DFT results

At the PBEsol level, B3N2As (I-4m2) (uniaxial strain ∥ [100]: -3%) shows a theoretical energy gap of 0.00 eV. According to LDA, BaGaSiH (P3m1) has a V/N of 19.4 Å^3/atom. In the lab, it shows a volume of 21.11 Å³/atom (diffraction). According to PBEsol+D3(BJ), SrMg3O4 (Pm-3m) has a V/N of 11.7 Å^3/atom. At the PBEsol level, NbTiMo2 (Fm-3m) shows a softest optical mode frequency at q = 0 (negative if unstable) of 179.7 1/cm, a dimensionless electron–phonon coupling λ_el-ph of 0.647 and a mean free path l_e of conduction electrons at 300 K of 5.228 nm. At the PBEsol level, LaAuGe (P63mc) ((0001) in-plane biaxial strain of +1.5%) shows a V/N of 23.2 Å^3/atom. In the lab, unstrained LaAuGe (P63mc) shows a volume of 23.45 Å³/atom (diffraction). According to PBE, CsRbBr2 (P4/mmm) has a B_0 of 11 GPa. At the LDA level, full-Heusler ScPd2Sn shows a N(E) within ~0.2 eV of E_F of 0.481 states/eV per atom and a ⟨v_F⟩ of 4.911 10⁵ m/s. According to PBE, AlB2-type scandium diboride (P6/mmm) has a N(E) within ~0.2 eV of E_F of 0.310 states/eV per atom and a ⟨v_F⟩ of 5.955 10⁵ m/s. At the LDA level, MgZnO2 (P3m1) (remark: without LO-TO splitting) shows a highest-frequency Γ mode without LO–TO splitting of 557 1/cm. According to r²SCAN, Ru2Ti3 (I4/mmm) has a C33 of 336.2 GPa, a C44 of 90.10 GPa, a Hill-averaged Poisson ratio of 0.276, a polycrystalline P-wave velocity of 6.559 km s⁻¹, an aggregate shear-wave velocity V_S of 3.648 km s⁻¹ and a Debye temperature from elastic constants of 492.5 K. At the LDA level, MgBNi3 (Pm-3m) shows a formation energy of -0.27 eV/atom. At the PBEsol level, WMoCAl (P3m1) shows a density of 10.25 g/cc, a mean NN distance of 2.307 Å, a unit cell dimension a of 2.889 Å, a cell length c of 7.147 Å and an Al-site bond length averaged over the 6 nearest neighbours of 2.758 Å. At the r²SCAN level, hexagonal molybdenum phosphide shows a product of resistivity and electron mean free path in the ab plane of 13.01 10⁻¹⁶ Ω m² and a c-axis resistivity–mean free path product of 9.168 10⁻¹⁶ Ω m². According to LDA, ZrScNi4Si4 (Cmmm) has a formation energy of -0.89 eV/atom. At the PET-OMat-S (machine-learned potential) level, Ta2CuAl (P4/mmm) shows a V/N of 15.9 Å^3/atom. According to PBEsol, NaNCO (R3m) has a V/N of 14.1 Å^3/atom. Measurements on NaNCO (R3m) find a volume of 13.93 Å³/atom (diffraction). At the LDA level, Sr3La (Pm-3m) shows a formation energy of 0.18 eV/atom. According to optB86b-vdW, In2AlN3 (I-4m2) has a V/N of 13.8 Å^3/atom. According to PBEsol, GeSi3 (P3m1) has a Debye temperature from elastic constants of 518.4 K. At the PBEsol level, TaInN2 (P3m1) (remark: doubtful: the gap is so narrow that the bands may be inverted) shows a CBM effective mass of 0.29 m0. According to r²SCAN, CsCl-type TaMo has a dimensionless electron–phonon coupling λ_el-ph of 0.273 and a mean free path l_e of conduction electrons at 300 K of 15.47 nm. At the PBE level, GaAs (gallium arsenide) shows a V/N of 24.0 Å^3/atom. Experimentally, GaAs (F-43m) has a volume of 22.59 Å³/atom (diffraction). At the PET-OMAD-S (machine-learned potential) level, Ti2CN (P4/mmm) shows a B_0 of 259 GPa. According to PET-OMAD-S (machine-learned potential), In2AlAs3 (P3m1) has a C44 of 23.77 GPa, a Hill-averaged Poisson ratio of 0.291, an empirical-model Hv of 4.179 GPa, a polycrystalline P-wave velocity of 4.316 km s⁻¹, an aggregate shear-wave velocity V_S of 2.341 km s⁻¹ and a Debye temperature from elastic constants of 261.2 K.